Computed values

Crystal & Space group & Case & measured & Method & Calculated band gap [eV] \\
\hline
Hf2ZrC2N & P3m1 & (11-20) surface, 4.9 Å film & - & DFT-HSE06 & 0.00 \\
LaY4Al2 & R-3m & (10-11) surface, 9.0 Å film & - & DFT-HSE06 & 0.00 \\
(001) orthorhombic Ti$_{2}$ZnN surface & Cmcm & 4.1 Å slab & - & rVV10 & 0.00 \\
Cs2SiH6 & P-3m1 & (11-20) surface, 11.5 Å film & - & DFT (LDA) & 1.56 \\
rhombohedral ordered In$_{0.25}$Al$_{0.75}$P$_{0.75}$Sb$_{0.25}$ & R3m & - & - & HSEsol & 1.04 \\
PtIn$_{2}$ & - & film, in (101) orientation,, ≈11-Å-thick layer & - & DFT-r2SCAN & 0.00 \\
kotulskite (PdTe) & P63/mmc & - & band gap 0 eV (NiAs type, a metal, no gap) & SOGGA & 0.00 \\
K$_{2}$CdSiTe$_{4}$ & - & film, in (100) orientation,, ~13 Å thick, indexed on the ordered crystal's axes & - & DFT-HSE06 & 2.08 \\
ScPtAgZn & - & film, in (110) orientation,, ≈9-Å-thick layer & - & DFT-HSE06 & 0.00 \\
trigonal Hf$_{3}$S$_{4}$Se$_{2}$ & P31m & isolated sheet, layer number N = 1 & - & rev-vdW-DF2 & 1.12 \\
tetragonal IrSn$_{4}$ & P4/nbm & - & IrSn4 (I41/acd): band gap 0 eV (a metal, no gap) & WC & 0.00 \\
triclinic Te$_{2}$O$_{3}$Cl$_{2}$ & P$\bar{1}$ & - & - & HSE06+D3 & 3.92 \\
MgHf2Ni4Al & P-3m1 & (10-10) surface, 10.7 Å film & - & DFT-HSE06 & 0.00 \\
CdZn2S3 & R3m & - & - & DFT-HSE06 & 2.63 \\
(100) orthorhombic ordered Ga$_{0.2}$Al$_{0.8}$P$_{0.2}$Sb$_{0.8}$ surface & Imm2 & 8.5 Å slab & - & DFT-HSE06 & 1.46 \\
(010) monoclinic BaScAuSe$_{3}$ surface & P2$_{1}$/m & 10.2 Å slab & - & TASK & 1.77 \\